Calculated properties

Within optB86b-vdW, B2 TiNi is found to have a c33 of 186 GPa, a c44 of 48.1 GPa and a c66 of 48.1 GPa. In experiments on it, the C44 is 40 GPa (B2).
Within HSE06+D3, NdAlO3 [R-3c] (remark: of the electrons alone, at long wavelengths) is found to have a RI of 2.02 and a Δn of 0.0251.
Within HSE06 with spin-orbit coupling, α-Bi₂O₃ [P2₁/c] (structure from r2SCAN relaxation) is found to have a computed smallest direct band-gap energy E_g,dir of 3.24 eV. When Bi2O3 (β, tetragonal, P-421c) is measured, the band gap is 2.58 eV.
Within GGA-PBEsol, KV₄O₁₀ [Cmcm] is found to have an enthalpy of formation of -2.40 eV atom⁻¹.
elpasolite Cs₂AgBiBr₆ was studied in GGA-PBEsol, where its average volume per atom equals 35.0 Å3/atom.
Within r2SCAN+D3, RbSn₂Br₅ [I4/mcm] is found to have a cell parameter a of 8.383 angstrom and a unit cell dimension c of 14.723 angstrom. Measurements on it find a = 8.433, c = 14.735 Å (tetragonal, (NH4)Pb2Br5 type, 295 K, neutron powder diffraction).
tetragonal Fe₂B [I4/mcm] was studied in r2SCAN0, where its average volume per atom equals 9.7 Å3/atom. Measurements on Fe2B (I4/mcm) find a volume of 9.24 Å³/atom (diffraction).
2H-MoSe₂ was studied in PBE0, where its c33 equals 3.3 GPa, its c44 equals 2.0 GPa and its c66 equals 67.2 GPa. As measured, it has a C33 of 54.9 GPa (femtosecond pump-probe), a C44 of 18.8 GPa (single crystal, micro-Brillouin light scattering) and a C66 of 71 GPa (single crystal, micro-Brillouin light scattering).